First-principles data

r2SCAN meta-GGA predicts that L21 MnPd<sub>2</sub>In has a lattice constant a of 6.376 Å, a density of 9.803 g/cm³, a mean distance to the nearest neighbour of 2.761 Å, a shortest distance from Pd to its first shell of neighbours of 2.761 Å and a longest distance from Pd to its first shell of neighbours of 2.761 Å. Experimentally, it has a = 6.373 Å (polycrystal, X-ray diffraction). r2SCAN+SOC predicts that trigonal CdHg<sub>3</sub>Bi<sub>4</sub>As<sub>4</sub> [P3m1, #156] has a volume of 27 Å³ per atom. rev-vdW-DF2 predicts that rhombohedral Al<sub>2</sub>BiSe [R-3m, #166] (remark: without LO-TO splitting) has a top optical phonon of 246 cm⁻¹. r2SCAN meta-GGA predicts that orthorhombic AuMg<sub>3</sub>Zn<sub>2</sub> [Amm2, #38] has a lattice constant a of 4.672 Å, a lattice constant b of 8.657 Å, a lattice constant c of 5.111 Å, a density of 6.437 g/cm³, a mean distance to the nearest neighbour of 2.783 Å and a mean distance from Au to its 12 nearest neighbours of 2.876 Å. BEEF-vdW gives K2GeSeTe [P21/m] a volume of 39 Å³ per atom. r2SCAN+SOC gives tetragonal Rb<sub>6</sub>Au<sub>4</sub>BrCl [I4/mmm, #139] a mean electron mass of 0.35 electron masses. r2SCAN-L gives rhombohedral Nb<sub>2</sub>Fe<sub>3</sub>Co [R-3m, #166] a density of states within about 0.2 eV of the Fermi level of 1.172 states/eV per atom, a spin polarisation near the Fermi level of -14.87 % and a largest spin moment on one atom of 1.486 μB. DFT (PBEsol) gives K2Na2SiO4 [C2/m] (remark: without LO-TO splitting) a top optical phonon of 655 cm⁻¹.